{"compound": "Y3FeAl3Si2", "space_group": "P-62m", "method": "DFT (r2SCAN)", "volume [Å³ per atom]": 19}
{"compound": "La8Ag35In13", "space_group": "Pm", "system": "spin-paired calculation", "method": "DFT (r2SCAN)", "volume [Å³ per atom]": 21}
{"compound": "MgWMo2Se6", "space_group": "P-1", "system": "spin-paired calculation", "method": "r2SCAN+rVV10", "volume [Å³ per atom]": 20}
{"compound": "cristobalite-type boron phosphate", "method": "DFT (r2SCAN)", "volume [Å³ per atom]": 11, "observed": "volume 10.38 Å³/atom (diffraction)"}
{"compound": "Sc3Si", "space_group": "Cmcm", "method": "DFT (r2SCAN)", "volume [Å³ per atom]": 22}
{"compound": "YCo", "space_group": "Pnma", "method": "DFT (r2SCAN)", "volume [Å³ per atom]": 21}
{"compound": "V5Mn2Zn3", "space_group": "Pm", "method": "DFT (r2SCAN)", "volume [Å³ per atom]": 14}
{"compound": "Ti2RuO7", "space_group": "Cm", "method": "r2SCAN+rVV10", "volume [Å³ per atom]": 11}
{"compound": "MnPt", "space_group": "P4/mmm", "method": "DFT (r2SCAN)", "volume [Å³ per atom]": 15, "observed": "volume 13.79 Å³/atom (diffraction)"}
{"compound": "MnRhO2(SeO3)", "space_group": "P21/c", "method": "r2SCAN+U+rVV10", "volume [Å³ per atom]": 11}
{"compound": "Pt3AgO", "space_group": "Pmmm", "method": "DFT (r2SCAN)", "volume [Å³ per atom]": 15}
{"compound": "Sr2Cu3FeO5", "space_group": "Cmcm", "method": "r2SCAN+U", "volume [Å³ per atom]": 15}
{"compound": "GaSnTaS5", "space_group": "P1", "method": "r2SCAN+rVV10", "volume [Å³ per atom]": 23}
{"compound": "La2MoO6", "space_group": "P2_1", "system": "spin-paired calculation", "method": "DFT (r2SCAN)", "volume [Å³ per atom]": 12, "observed": "La2MoO6 (I-42m): volume 14.85 Å³/atom (diffraction)"}
{"compound": "Bi3GaSe6", "space_group": "P21/m", "method": "r2SCAN+rVV10", "volume [Å³ per atom]": 29}
{"compound": "MnFePd2", "space_group": "P4/mmm", "method": "DFT (r2SCAN)", "volume [Å³ per atom]": 14}
{"compound": "Hf4PtSi5", "space_group": "C2/m", "method": "DFT (r2SCAN)", "volume [Å³ per atom]": 16}
{"compound": "Li4Tl2BiSb", "space_group": "P6_3/mmc", "method": "r2SCAN+rVV10", "volume [Å³ per atom]": 22}
{"compound": "TeS4O14", "space_group": "P21/c", "method": "r2SCAN+D4", "volume [Å³ per atom]": 13}
{"compound": "ZnAl2Te4 (zinc aluminum telluride)", "space_group": "P2", "method": "r2SCAN+rVV10", "volume [Å³ per atom]": 31}
{"compound": "SrAg3GaSe4", "space_group": "Pca2_1", "method": "r2SCAN+rVV10", "volume [Å³ per atom]": 25}
{"compound": "Ca2SnS4", "space_group": "I-42d", "method": "r2SCAN+rVV10", "volume [Å³ per atom]": 27}
{"compound": "Pt2ZnIn", "space_group": "I4/mmm", "method": "r2SCAN+rVV10", "volume [Å³ per atom]": 16}
{"compound": "Y2FeS5", "space_group": "P2_1", "method": "r2SCAN+rVV10", "volume [Å³ per atom]": 19}